trigonal AuCuSb2 in #164, (10-10) surface plane, film 7.4 angstroms in thickness
functional: PBEsol+D3
remark: doubtful
N(E) within ~0.2 eV of E_F: 0.287 states/eV per atom

monoclinic InTaS2Se2 in #14, (001) surface plane, film 9.5 angstroms in thickness
functional: PBEsol
mean nearest-neighbour (NN) spacing: 2.436 Å
z_max − z_min of the slab's atomic positions: 9.704 Å
shortest interatomic distance: 2.230 Å

Cd, (001) film, about 11 Å thick
functional: optB86b-vdW
work function φ: 4.28 eV

monoclinic CdZn4Se5 in #8, neutral cadmium-on-zinc antisite defect (Cd_Zn) (site 2 of 4), 30-atom supercell
functional: HSE06@PBE
calculated width of the largest electronic gap close to E_F: 1.847 eV
calculated gap between the highest occupied and lowest unoccupied levels: 1.847 eV
measured: Cd0.2Zn0.8Se (alloy, zincblende, F-43m): band gap = 2.37 eV (film, 300 K, spectroscopic ellipsometry)

InGa3Al2N6 in P3m1, neutral In-on-Ga antisite (site 1 of 3), 36-atom cell, from the pure elements
functional: PBEsol
E_f: 1.50 eV

tetragonal SrNi2Ge2 in #139, (100) surface plane, film 4.2 angstroms in thickness
functional: PET-MAD-S 1.6 (machine-learned potential)
surface energy: 1.06 J m-2

Zr3CN2 in I4/mmm
functional: PET-OMat-S (machine-learned potential)
bulk modulus B: 232 GPa

cubic K2TaBiO6 in #225
functional: PBE
formation energy: -1.87 eV atom⁻¹